DFT results

compound & symmetry & case & method & remark & result & experiment \\
\hline
CoCuF$_6$ & No. 12 & $\mathrm{Ag_{Cu}}$, 1 in 4 & DFT-r2SCAN & - & largest spin moment on one atom 3.205 μB & - \\
La$_2$ZnVO$_6$(11-20) surface & No. 148 & 5.6 Å film & r²SCAN+D3(BJ) & doubtful: the result may have an error that comes from the set-up or the analysis & largest spin moment on one atom 0.755 μB & - \\
wolframite-type NiMoO4 & P2/c & - & DFT (LDA) & not the ground state & largest spin moment on one atom 1.477 μB & NiMoO4 (C2/m): ordered moment = 1.62 μB (for Ni, 1.5 K, neutron powder diffraction) \\
NaNpCO$_5$ & No. 31 & - & DFT-PBEsol & - & largest spin moment on one atom 1.514 μB & - \\
LaCu$_2$F$_6$(110) surface & No. 12 & 3.7 Å film & HISS & - & largest spin moment on one atom 0.436 μB & - \\
BaCoSe$_2$O$_8$ & No. 12 & - & DFT-PBEsol & doubtful: the cell isn't fully relaxed & largest spin moment on one atom 2.536 μB & - \\
SrMnF$_6$ & No. 166 & $\mathrm{S_{F}}$, 1 in 24 & r²SCAN+rVV10 & - & largest spin moment on one atom 2.604 μB & - \\
Ge$_2$N$_2$O & No. 8 & $\mathrm{Na_{Ge}}$, 1 in 12 & DFT-r2SCAN & doubtful & largest spin moment on one atom 0.693 μB & - \\
Rb$_3$IrO$_4$ & No. 139 & $\mathrm{Pt_{Ir}}$, 1 in 4 & r²SCAN+D3(BJ) & - & largest spin moment on one atom 0.975 μB & - \\
MoO2Cl2 & Cc & neutral Cl vacancy (site 2 of 2), 30-atom cell & DFT-r2SCAN & doubtful: the result may have an error that comes from the set-up or the analysis & largest spin moment on one atom 0.373 μB & - \\
Co$_2$B$_2$O$_5$ & No. 2 & - & DFT-PBEsol & - & largest spin moment on one atom 2.539 μB & - \\
AgCN4H4 & No. 2 & neutral N-on-Ag antisite, 40-atom supercell & r²SCAN+D3(BJ) & doubtful: differences from other cells or methods may come from unequal k-meshes, smearings or other settings & largest spin moment on one atom 0.811 μB & - \\
RbCrCl$_3$(100) surface & No. 15 & 12.0 Å film & HSEsol & not the ground state & largest spin moment on one atom 3.605 μB & - \\
WMo$_2$VTe$_8$ & No. 156 & - & r²SCAN+rVV10 & - & largest spin moment on one atom 1.233 μB & - \\
MnZrS$_3$ & No. 11 & - & HLE17 & - & largest spin moment on one atom 4.433 μB & - \\
GdAgCu4 & F-43m & neutral H interstitial, 24-atom cell & HSE12s & doubtful: the result may have an error that comes from the set-up or the analysis & largest spin moment on one atom 7.130 μB & - \\
K$_3$Ir$_2$O$_6$ & No. 148 & neutral $\mathrm{V_{Ir}}$ (site 2 of 3), 44-atom cell & DFT-r2SCAN & doubtful: differences from other cells or methods may come from unequal k-meshes, smearings or other settings & largest spin moment on one atom 1.011 μB & - \\
H4MnS2Cl2 & C2/m & - & SCAN & - & largest spin moment on one atom 4.508 μB & - \\
Rb2NiCl5 & I4mm & (100) surface, 17.6 Å film & vdW-DF2 & - & largest spin moment on one atom 0.662 μB & - \\
Sc2V2O7 & C2/m & (010) surface, 8.9 Å film & DFT-PBEsol & - & largest spin moment on one atom 0.748 μB & - \\
NaTbS2 & R-3m & (11-20) surface, 7.9 Å film & DFT-HSE06 & - & largest spin moment on one atom 5.979 μB & - \\
M'-type LuTaO$_4$ & - & $\mathrm{Cr_{Lu}}$, 1 in 4 & DFT-PBEsol & doubtful & largest spin moment on one atom 2.368 μB & - \\
Y$_2$V$_2$O$_7$ & No. 12 & - & PBEsol+SOC & - & largest spin moment on one atom 0.945 μB; largest orbital moment on one atom, in size 0.025 μB & - \\
6H-SiC & No. 186 & $\mathrm{Cu_{Si}}$ (site 1 of 3), 1 in 24 & DFT-PBEsol & - & largest spin moment on one atom 0.190 μB & - \\